{"formula": "B1 yttrium arsenide", "xc": "PBEsol", "density of states within about 0.2 eV of the Fermi level [states/eV per atom]": 0.116, "Drude plasma energy (mean over directions) [eV]": 2.534, "resistivity times mean free path, ρλ (mean over directions) [10⁻¹⁶ Ω m²]": 56.01}
{"formula": "Mg3Li5", "sg": "Cmmm", "xc": "PBE", "volume [Å³ per atom]": 20.2}
{"formula": "LiBa", "sg": "Pm-3m", "xc": "PET-OMAD-S (machine-learned potential)", "transverse speed of sound in a polycrystal [km/s]": 1.461, "elastic Debye temperature [K]": 140.3}
{"formula": "zinc-blende GaAs", "sg": "F-43m", "xc": "PET-OMAD-S (machine-learned potential)", "longitudinal speed of sound in a polycrystal [km/s]": 4.638, "transverse speed of sound in a polycrystal [km/s]": 2.664, "elastic Debye temperature [K]": 311.1, "lab value": "longitudinal speed of sound = 5.24 km/s, transverse speed of sound = 3.35 km/s (single crystal, 300 K, piezoelectrically active shear mode), Debye temperature = 362 K (273.2 K, calorimetric)"}
{"formula": "B1 tantalum monocarbide", "case": "pressure: 15 GPa", "xc": "r²SCAN", "remark": "without LO-TO splitting", "highest zone-center phonon frequency [cm⁻¹]": 586}
{"formula": "ordered Ta0.5Nb0.5Ru", "sg": "P4/mmm", "xc": "MACE-MPA-0 (machine-learned potential)", "elastic constant C44 [GPa]": 42.52, "Poisson's ratio (Hill average)": 0.354, "longitudinal speed of sound in a polycrystal [km/s]": 4.874, "transverse speed of sound in a polycrystal [km/s]": 2.317, "elastic Debye temperature [K]": 306.6}
{"formula": "In3GaSb4", "sg": "P-43m", "xc": "PBEsol", "density [g/cm³]": 5.652, "mean distance to the nearest neighbour [Å]": 2.732, "lattice constant a [Å]": 6.421, "mean distance from Ga to its 4 nearest neighbours [Å]": 2.682, "mean distance from In to its 4 nearest neighbours [Å]": 2.815}
{"formula": "wurtzite aluminium phosphide", "sg": "P63mc", "xc": "HSE06", "calculated smallest direct gap [eV]": 3.245, "lab value": "AlP (zincblende, F-43m): smallest direct gap = 3.62 eV (298 K)"}
{"formula": "ZnNaAs", "sg": "P4/nmm", "xc": "PET-OMAD-S (machine-learned potential)", "shear modulus (Hill average) [GPa]": 22.62, "Young's modulus (Hill average) [GPa]": 57.05, "elastic constant C11 [GPa]": 89.65, "elastic constant C12 [GPa]": 17.94, "elastic constant C13 [GPa]": 20.42, "elastic constant C33 [GPa]": 64.75}
{"formula": "B2 AlIr", "xc": "PBE", "remark": "doubtful", "density of states within about 0.4 eV of the Fermi level [states/eV per atom]": 0.267}
{"formula": "C49-titanium disilicide", "xc": "PBEsol", "density of states within about 0.2 eV of the Fermi level [states/eV per atom]": 0.263, "shear modulus (Hill average) [GPa]": 116.6, "Young's modulus (Hill average) [GPa]": 274.2, "Poisson's ratio (Hill average)": 0.176, "longitudinal speed of sound in a polycrystal [km/s]": 8.463, "transverse speed of sound in a polycrystal [km/s]": 5.308, "lab value": "TiSi2 (C49, Cmcm): Young's modulus = 142 GPa (film, wafer curvature); TiSi2 (Cmcm): Poisson's ratio = 0.27 (film, substrate curvature and X-ray diffraction); TiSi2 (Fddd): shear modulus = 116.9 GPa (single crystal, Hill average of Nakamura's measured elastic constants), longitudinal speed of sound = 8.629 km/s (single crystal, Hill average of Nakamura's measured single-crystal elastic constants), transverse speed of sound = 5.34 km/s (at room temperature, from the elastic constants, on a single crystal)"}
{"formula": "AlBP2", "sg": "P3m1", "case": "under uniaxial strain of +1.5% in the [1-100] direction", "xc": "PBEsol", "volume [Å³ per atom]": 15.9}